DFT results

* LiLaS2 (space group P-3m1): WC theoretical smallest valence-to-conduction band gap at the same k-point 2.117 eV
* Al4InNPAs3 (space group #8): TASK theoretical smallest valence-to-conduction band gap at the same k-point 1.708 eV
* ordered Mg0.25Cd0.5Hg0.25S (space group #121), (001) biaxial strain, ε = +1%: mBEEF theoretical smallest valence-to-conduction band gap at the same k-point 1.790 eV
* Mg2CdZnO4 (space group P-4m2), +1% uniaxial strain along [001]: HSE06 theoretical smallest valence-to-conduction band gap at the same k-point 2.911 eV
* Cs2SiS3 (space group #12): LDA theoretical smallest valence-to-conduction band gap at the same k-point 2.806 eV
* InS (space group #160): DD-r2SCANH theoretical smallest valence-to-conduction band gap at the same k-point 2.062 eV; vs experimental value: InS (orthorhombic, Pnnm): smallest direct gap = 2.58 eV (single crystal, 10 K, optical absorption)
* Mg3SSeTe (space group #8): HSE06 theoretical smallest valence-to-conduction band gap at the same k-point 2.947 eV, hole conductivity effective mass (directional harmonic mean) 0.661 m₀
* ordered In0.25Ga0.75Te0.75Se0.25 (space group #156), (0001) biaxial strain, ε = +1.5%: HSE06+D3 theoretical smallest valence-to-conduction band gap at the same k-point 0.959 eV, E(ε) − E(0) 3.640 meV/atom, mean in-plane stress σ∥ (positive = tensile) 1.241 GPa
* ordered NaIn0.5Ga0.5H2 (space group #38), +2.4% uniaxial deformation along [001]: GW (G₀W₀@r2SCAN) theoretical smallest valence-to-conduction band gap at the same k-point 1.937 eV
* Na3CuCl4 (space group #121): PBEsol theoretical smallest valence-to-conduction band gap at the same k-point 1.918 eV
* GaScInN3 (space group #44): r2SCAN theoretical smallest valence-to-conduction band gap at the same k-point 1.894 eV
* HgBe3STe3 (space group #38): r2SCAN theoretical smallest valence-to-conduction band gap at the same k-point 1.044 eV
* SrB2Se4 (space group #66): HSE06 theoretical smallest valence-to-conduction band gap at the same k-point 2.646 eV
* CaLaAsTe (space group R3m): LDA theoretical smallest valence-to-conduction band gap at the same k-point 1.122 eV
* Sc8S5O7 (space group C2): HSE06 theoretical smallest valence-to-conduction band gap at the same k-point 2.820 eV
* BaTe (space group #221), (001) plane strained biaxially by -1.5%, remaining dimensions unchanged: HSE06 theoretical smallest valence-to-conduction band gap at the same k-point 1.647 eV
* zinc-blende ZnTe, +1.6% uniaxial deformation along [111]: HSE06 theoretical smallest valence-to-conduction band gap at the same k-point 2.148 eV; vs experimental value: unstrained ZnTe (cubic, F-43m): band gap = 2.2 eV (298 K)
* Bi2O2Se (space group #139), +1% uniaxial deformation along [001]: DD-RSH-CAM theoretical smallest valence-to-conduction band gap at the same k-point 2.138 eV
* Sr3Ca3GeO8 (space group #12): vdW-DF-C09 theoretical smallest valence-to-conduction band gap at the same k-point 2.194 eV
* ordered RbCl0.25Br0.75 (space group #221), uniaxial [110] strain of +2.4%, laterally clamped: PBEsol theoretical smallest valence-to-conduction band gap at the same k-point 4.283 eV
* ordered Cd0.75Zn0.25S (space group #38): HISS theoretical smallest valence-to-conduction band gap at the same k-point 2.728 eV
* chalcopyrite CuBS2: DD-RSH-CAM theoretical smallest valence-to-conduction band gap at the same k-point 3.050 eV; vs experimental value: optical gap = 3.61 eV (at an unstated temperature, by diffuse reflectance, on a powder)
* Al3BN3P (space group #156), at the lattice parameters of Ga3BN3P: HSE06 theoretical smallest valence-to-conduction band gap at the same k-point 2.054 eV
* Cs2LiAlCl6 (space group #225): evGW@r2SCAN theoretical smallest valence-to-conduction band gap at the same k-point 7.458 eV
* CdGa2Te4 (space group #111): RS-DDH theoretical smallest valence-to-conduction band gap at the same k-point 1.323 eV
* rhombohedral BaTiO3, +0.5% uniaxial deformation along [11-20]: HSE06 theoretical smallest valence-to-conduction band gap at the same k-point 4.108 eV; vs experimental value: unstrained BaTiO3 (tetragonal, P4mm): smallest direct gap = 3.05 eV (single crystal, 298 K, from k^2 extrapolation, optical absorption edge)
* PbGe4S2Se3 (space group #160): HSEsol theoretical smallest valence-to-conduction band gap at the same k-point 0.586 eV
* RbKPdH2 (space group #107): DD-r2SCANH theoretical smallest valence-to-conduction band gap at the same k-point 2.515 eV
* SbN9 (space group #148), pressurized to 4 GPa: evGW@r2SCAN theoretical smallest valence-to-conduction band gap at the same k-point 4.534 eV
* BaB2HfO6 (space group #148), +2% uniaxial deformation along [11-20]: M05-2X theoretical smallest valence-to-conduction band gap at the same k-point 9.801 eV
* ordered Ga0.75Al0.25As0.75Sb0.25 (space group #38): HSE06 theoretical smallest valence-to-conduction band gap at the same k-point 0.988 eV, hole conductivity effective mass (directional harmonic mean) 0.144 m₀, modulus of rigidity (Hill average) 42.80 GPa, Hill-averaged Young's modulus 106.0 GPa, Poisson's ratio (Voigt–Reuss–Hill average) 0.238, Vickers hardness (empirical model) 6.463 GPa
* CsRbInGaO4 (space group I-4), at 6 GPa: vdW-DF3-opt2 theoretical smallest valence-to-conduction band gap at the same k-point 2.591 eV